First-principles data

1. Ba2SrMn2O8 [R-3m], +0.75% biaxial strain in the (0001) plane: hybrid DFT (HSE06) maximum site-projected spin moment 1.622 μB, strain energy per atom 0.677 meV per atom, half-trace of the in-plane stress tensor (compression negative) 0.949 GPa
2. F8 Mo2 O1 [C2/m]: hybrid DFT (HSE06) maximum site-projected spin moment 0.624 μB
3. BaMn2Bi2 [I4/mmm], at 2 GPa: r2SCAN+rVV10 maximum site-projected spin moment 4.296 μB [measured: BaMn2Bi2 (ThCr2Si2-type, I4/mmm) at ambient pressure: ordered moment 3.83 μB (single crystal, for Mn, 4 K, single-crystal neutron diffraction)]
4. Te4 V1 W1 [R3m], in the WMoTe₄ lattice: DFT (r2SCAN) maximum site-projected spin moment 1.232 μB
5. Fe1 Li1 O6 Zr2 [R3]: vdW-DF-cx+U maximum site-projected spin moment 4.287 μB
6. InMnGaF6 [P312], -1.5% biaxial strain in the (0001) plane: mTASK maximum site-projected spin moment 4.742 μB
7. InNiO2 [C2/m]: DFT (PBEsol) (remark: doubtful: two programs disagree under PBEsol) maximum site-projected spin moment 0.681 μB
8. Fr2 I5 Mo1 O1 [I4mm], -3% strain applied along the [110] axis: DFT (PBEsol) (remark: not the ground state) maximum site-projected spin moment 0.414 μB, strain energy per atom 1.102 meV per atom, uniaxial stress σ (positive in tension) -0.283 GPa
9. Ir1 La6 O12 [R3̄]: DFT (r2SCAN) maximum site-projected spin moment 1.223 μB
10. S8 Ta2 V1 W1 [Pmm2]: HISS maximum site-projected spin moment 1.655 μB
11. F6 In1 Sb1 V1 [P3], -1% (0001) biaxial strain: rVV10 maximum site-projected spin moment 2.280 μB, strain energy per atom 0.799 meV per atom, half-trace of the in-plane stress tensor (compression negative) -0.746 GPa
12. Cl2 Mn1 O2 Sr2 [I4/mmm], -0.8% strain applied along the [001] axis: hybrid DFT (HSE06) maximum site-projected spin moment 4.301 μB, strain energy per atom 0.254 meV per atom, uniaxial stress σ (positive in tension) -0.524 GPa
13. Br4 Ca1 Cl2 Mn1 [C2]: TASK maximum site-projected spin moment 3.542 μB
14. MnTiF6 [Fm-3m], -2% uniaxial strain along [111]: LAK maximum site-projected spin moment 4.612 μB
15. Mn1 O6 Pb2 Te1 [Fm3̄m]: DFT (PBEsol) (remark: not the ground state) maximum site-projected spin moment 4.022 μB
16. Ba2 Bi1 O6 Os1 [R3̄], +0.75% strain applied along the [11̄00] axis: rev-vdW-DF2 (remark: not the ground state) maximum site-projected spin moment 1.989 μB
17. As2 Cu3 O8 [P1̄]: HSEsol (remark: not the ground state) maximum site-projected spin moment 0.783 μB
18. Cd2 Mn1 Se3 [P6₃mc]: SOGGA (remark: not the ground state) maximum site-projected spin moment 4.292 μB
19. Cu1 O3 Si1 [Pmma]: B1WC (remark: not the ground state) maximum site-projected spin moment 0.711 μB
20. Ni2 O6 Sb1 Sc1 [R3], -1% (112̄0) biaxial strain: r2SCANh (remark: not the ground state) maximum site-projected spin moment 1.711 μB [measured: unstrained Ni2 O6 Sb1 Sc1 (trigonal corundum-related Ni3TeO6 type, R3): ordered moment 1.87 μB (for Ni, 1.7 K, neutron powder diffraction)]
21. La1 Mn1 O6 Sb1 [P312], -1% (101̄0) biaxial strain: optB86b-vdW+U maximum site-projected spin moment 2.995 μB
22. CuV2O6 [P-1], +1% uniaxial strain along [001]: DFT (r2SCAN) maximum site-projected spin moment 0.664 μB, strain energy per atom 0.275 meV per atom, uniaxial stress σ (positive in tension) 0.664 GPa [measured: CuV2O6 (P-1): ordered moment 0.72 μB (for Cu, assuming one of two possible magnetic structures, extrapolated to 0 K, by neutron diffraction, on a powder)]
23. BaMnWO6 [P312]: HSEsol maximum site-projected spin moment 2.941 μB
24. TiV2MoO6 [R3], -2.4% biaxial strain in the (11-20) plane: r2SCAN+rVV10 (remark: doubtful) maximum site-projected spin moment 1.825 μB